{"formula": "LuFeO3", "sg": "R-3c", "xc": "r2SCAN", "average DOS within approximately ±0.4 eV of the Fermi level [states/eV per atom]": 0.145, "electron spin polarization in an energy window around E_F [%]": -20.70, "maximum local spin moment [μ_B]": 4.073, "experiment": "LuFeO3 (P63cm): ordered moment 2.84 μB (for Fe, at 6 K, by neutron diffraction, on a bulk sol-gel sample)"}
{"formula": "Ru2PdPtO8", "sg": "Immm", "xc": "r²SCAN+SOC", "average DOS within approximately ±0.4 eV of the Fermi level [states/eV per atom]": 0.563}
{"formula": "Si5C3SnGe", "sg": "Cm", "xc": "PBEsol", "average DOS within approximately ±0.4 eV of the Fermi level [states/eV per atom]": 0.217, "G_VRH [GPa]": 81.93, "E_VRH [GPa]": 199.8, "maximum zone-centre vibrational frequency of the computational cell [cm⁻¹]": 816.6, "isotropic Poisson ratio (VRH)": 0.219, "longitudinal sound velocity v_l (polycrystalline) [km/s]": 7.230}
{"formula": "Zr2CN", "sg": "P3m1", "case": "on the lattice of Ti2CN", "xc": "r²SCAN+SOC", "average DOS within approximately ±0.4 eV of the Fermi level [states/eV per atom]": 0.195}
{"formula": "InBiO2", "sg": "C2/m", "xc": "LDA", "average DOS within approximately ±0.4 eV of the Fermi level [states/eV per atom]": 0.148}
{"formula": "Cd2SnPbSb4", "sg": "I-4", "xc": "r2SCAN", "average DOS within approximately ±0.4 eV of the Fermi level [states/eV per atom]": 0.105, "maximum zone-centre vibrational frequency of the computational cell [cm⁻¹]": 174.1, "ΔE_mix vs. I-42d CdSnSb2 and I-42d CdPbSb2 [meV/atom]": 0.017}
{"formula": "SnAs4Se7", "sg": "P-3m1", "case": "on the lattice of SnSb4Se7", "xc": "r²SCAN+rVV10", "average DOS within approximately ±0.4 eV of the Fermi level [states/eV per atom]": 0.265}
{"formula": "InGa2PSb2", "sg": "Cm", "xc": "optB88-vdW", "average DOS within approximately ±0.4 eV of the Fermi level [states/eV per atom]": 0.106}
{"formula": "Ti2PtNiSi2", "sg": "Pmn21", "case": "on the lattice of Ti2PtPdSi2", "xc": "WC", "remark": "doubtful: the average over energy may be far from the value at the Fermi level itself, and can even change the other way", "average DOS within approximately ±0.4 eV of the Fermi level [states/eV per atom]": 0.548}
{"formula": "HfTaTi3Ir", "sg": "R3m", "xc": "AM05", "average DOS within approximately ±0.4 eV of the Fermi level [states/eV per atom]": 0.991}
{"formula": "TaNb2W3", "sg": "P4/mmm", "xc": "vdW-DF3-opt2", "average DOS within approximately ±0.4 eV of the Fermi level [states/eV per atom]": 0.727}
{"formula": "Ba3Pd3Zn3GaSi2", "sg": "Cm", "xc": "vdW-DF-cx", "average DOS within approximately ±0.4 eV of the Fermi level [states/eV per atom]": 0.583}
{"formula": "Zr6ScGa2P3", "sg": "C2/m", "xc": "PBEsol", "average DOS within approximately ±0.4 eV of the Fermi level [states/eV per atom]": 0.782, "G_VRH [GPa]": 32.98, "E_VRH [GPa]": 89.28, "isotropic Poisson ratio (VRH)": 0.353, "longitudinal sound velocity v_l (polycrystalline) [km/s]": 5.017, "v_t (polycrystal) [km/s]": 2.388}
{"formula": "Pt6SiGe3", "sg": "C2/m", "xc": "r²SCAN-L", "average DOS within approximately ±0.4 eV of the Fermi level [states/eV per atom]": 0.355}
{"formula": "V8NiPd3", "sg": "C2/m", "xc": "PBEsol", "average DOS within approximately ±0.4 eV of the Fermi level [states/eV per atom]": 1.030, "G_VRH [GPa]": 62.02, "E_VRH [GPa]": 169.6, "maximum zone-centre vibrational frequency of the computational cell [cm⁻¹]": 308.6, "ΔE_mix vs. Fmmm V2Pd and Fmmm V2Ni [meV/atom]": 6.305, "isotropic Poisson ratio (VRH)": 0.367}
{"formula": "CaCdSi", "sg": "Cmcm", "xc": "optB88-vdW", "average DOS within approximately ±0.4 eV of the Fermi level [states/eV per atom]": 0.219}
{"formula": "Nb5RuCN5", "sg": "P3m1", "xc": "WC", "average DOS within approximately ±0.4 eV of the Fermi level [states/eV per atom]": 0.539}
{"formula": "WVC2", "sg": "P31m", "case": "on the lattice of WTiC2", "xc": "PBEsol", "average DOS within approximately ±0.4 eV of the Fermi level [states/eV per atom]": 0.387}
{"formula": "HfNb3PtIn", "sg": "P1", "xc": "HSE12s", "average DOS within approximately ±0.4 eV of the Fermi level [states/eV per atom]": 0.679}
{"formula": "TaWTi2S8", "sg": "P3m1", "xc": "vdW-DF-cx", "average DOS within approximately ±0.4 eV of the Fermi level [states/eV per atom]": 0.391}
{"formula": "LaInSiGe", "sg": "P3m1", "xc": "LDA", "average DOS within approximately ±0.4 eV of the Fermi level [states/eV per atom]": 0.378, "ΔE_mix vs. P-3m1 LaInSi2 and P-3m1 LaInGe2 [meV/atom]": 6.952}
{"formula": "La2MnO4", "sg": "I4/mmm", "xc": "PBEsol", "average DOS within approximately ±0.4 eV of the Fermi level [states/eV per atom]": 0.203, "maximum local spin moment [μ_B]": 2.478}
{"formula": "La8AgAuAl2", "sg": "I4/mmm", "case": "+1.5% shear strain between [100] and [001]", "xc": "HSE06", "average DOS within approximately ±0.4 eV of the Fermi level [states/eV per atom]": 0.771, "E_strain [meV/atom]": 0.628, "shear stress σ_s [GPa]": 0.443}
{"formula": "HgO2", "sg": "Pa-3", "xc": "LDA", "average DOS within approximately ±0.4 eV of the Fermi level [states/eV per atom]": 0.297}